[PBE+D3(BJ)] HfNCl (space group R-3m), +0.8% biaxial strain in the (0001) plane: lattice strain Δd/d0 of the (0001) planes = -0.592 %
[PET-OMat-S+D3(BJ) (machine-learned potential)] marcasite-type RuSb2 (space group Pnnm), +2% biaxial strain in the (001) plane: average volume per atom = 22 Å^3/atom; vs expt.: unstrained RuSb2 (Pnnm): volume 21.05 Å³/atom (diffraction)
[DFT (PBEsol)] Sn2Ge2Se5S3, 2D sheet, biaxial strain ε∥ = -2.4% (remark: doubtful): CBM depth below vacuum = 5.5 eV
[PBE0@PBE] BaSnO3 (space group R-3c): calculated VBM–CBM gap = 3.3 eV; vs expt.: BaSnO3 (cubic): band gap 2.95 eV (single crystal, indirect, undoped, optical absorption)
[DFT (PBEsol)] zircon LuVO4: unit cell dimension a = 7.018 Å, c-axis length = 6.187 Å, crystallographic density Dx = 6.320 g cm⁻³, ⟨dNN⟩ = 1.798 Å; vs expt.: a = 7.024, c = 6.229 Å (zircon-type, single crystal, 296 K, single-crystal X-ray diffraction), density 6.266 g/cm³ (zircon-type, single crystal, 296 K, X-ray density, single-crystal X-ray diffraction)
[DFT-LDA] BN (space group P-6m2): average volume per atom = 8 Å^3/atom; vs expt.: BN (F-43m): volume 5.91 Å³/atom (diffraction)
[DFT (PBE)] SbAlPAs (space group R3m): formation energy per atom = -0.1 eV/atom
[DFT (PBEsol)] Nb4SbAsN2 (space group Pc): formation energy per atom = -0.7 eV/atom
[PET-OMat-S (machine-learned potential)] CaGa2 (space group P63/mmc) (remark: without LO-TO splitting): highest phonon wavenumber at q = 0 (without LO–TO splitting) = 224 1/cm
[DFT (PBEsol)] 15R-SiC (remark: doubtful: it includes the strain energy of another functional's geometry): formation energy per atom = -0.3 eV/atom; vs expt.: formation enthalpy -65.6 kJ/mol (15R, 298 K)
[r2SCAN meta-GGA] Zn2Hg2Se3Te (space group Pm), +2.4% [100] uniaxial strain: average volume per atom = 28 Å^3/atom
[DFT (PBEsol)] Sc2InN3 (space group P-3m1), uniaxially strained by +2% along [0001], zero transverse strain: reciprocal of the direction-averaged inverse hole effective mass = 0.411 m₀, strain energy Es = 5.542 meV atom⁻¹, uniaxial normal stress (compression negative) = 7.484 GPa
[DFT (PBEsol)] BaSrTi2O6 (space group R3m), -1% biaxial strain in the (0001) plane: lattice strain Δd/d0 of the (0001) planes = 0.481 %
[DFT (PBE)] Mo2SeS3, 2D sheet, uniaxially strained by +2.4% along a shortest lattice vector, transverse dimensions unchanged: CBM effective mass = 0.45 m₀
[DFT (PBEsol)] CoZnTe2 (space group R3m): unit cell dimension a = 4.137 Å, c-axis length = 20.26 Å, crystallographic density Dx = 6.296 g cm⁻³, ⟨dNN⟩ = 2.503 Å, minimum distance from Te to its nearest neighbors = 2.473 Å, distance from tellurium to the furthest atom in its first coordination sphere = 2.630 Å
[GFN1-xTB (tight binding)] CuAu-ordered Ga2PAs (space group P-4m2), +1% [001] uniaxial strain: strain energy Es = 0.465 meV atom⁻¹, uniaxial normal stress (compression negative) = 0.652 GPa